First-principles data

PBEsol run on Al2InScN4 (space group P-4m2, no. 115), pressurized to 15 GPa finished: volume = 11.6 Å3/atom
HSE06 run on SnSi5 (space group P3m1), +3% biaxial strain in the (0001) plane finished: volume = 23.3 Å3/atom
vdW-DF3-opt2 run on BeTe (space group F-43m, no. 216), -1% [001] uniaxial strain finished: volume = 22.0 Å3/atom
HSE06 run on Ta3N2 (space group R-3c, no. 167) finished: volume = 12.2 Å3/atom
PBEsol run on Ag2SiTe3 (space group Cmc2_1, no. 36) finished: volume = 29.4 Å3/atom
PET-OMat-S (machine-learned potential) run on Zn6S5Te (space group Cm, no. 8), -1% [010] uniaxial strain finished: volume = 21.6 Å3/atom
LDA run on HfMnIrRh (space group F-43m) finished: volume = 14.9 Å3/atom
r²SCAN run on ZnCd2MgS3O (space group Pm, no. 6) finished: volume = 20.5 Å3/atom
revPBE0 run on PdTiGe (space group F-43m, no. 216), +0.75% (110) biaxial strain finished: volume = 17.5 Å3/atom [experiment: unstrained PdTiGe (P-62m): volume = 15.52 Å³/atom (293 K, diffraction)]
LDA run on ZnNiPtHf (space group F-43m, no. 216), +1% (111) biaxial strain finished: volume = 14.6 Å3/atom
r²SCAN+D3(BJ) run on CS14 (space group R-3m, no. 166) finished: volume = 25.6 Å3/atom [experiment: volume = 25.30 Å³/atom (diffraction)]
LDA run on Hf2ZrSeTe5 (space group P3m1), at 8 GPa finished: volume = 23.2 Å3/atom
PBEsol run on MgZnO2 (space group P-6m2) finished: volume = 11.2 Å3/atom
PET-OMat-S+D3(BJ) (machine-learned potential) run on Cu2TeI6 (space group R-3) finished: volume = 33.8 Å3/atom
PET-OMat-S (machine-learned potential) run on Au3NiMg2 (space group R-3m, no. 166) finished: volume = 17.8 Å3/atom
HSE06 run on Au4Pt (space group I4/m, no. 87) finished: volume = 17.0 Å3/atom
HSE06 run on AlFrTe2 (space group P6_3/mmc, no. 194) finished: volume = 34.2 Å3/atom
optPBE-vdW run on Bi2HgAgAs2 (space group Pm, no. 6) finished: volume = 27.5 Å3/atom
r²SCAN+SOC run on CaIrAl4Si2 (space group P4/mmm) finished: volume = 17.9 Å3/atom
LDA+SOC run on PoO2 (space group Fm-3m) finished: volume = 13.3 Å3/atom [experiment: volume = 15.33 Å³/atom (diffraction)]
OFR2 run on ZrSnNa2Se4 (space group P2/m, no. 10) finished: volume = 24.0 Å3/atom
HSE06 run on Al4N3P (space group Pm, no. 6), -1.5% (001) biaxial strain finished: volume = 12.2 Å3/atom
PBEsol run on Hg4SSe3 (space group P3m1) (remark: doubtful: two programs disagree under PBEsol) finished: volume = 28.0 Å3/atom
HSE06 run on TaAgGa (space group P4/nmm) finished: volume = 17.3 Å3/atom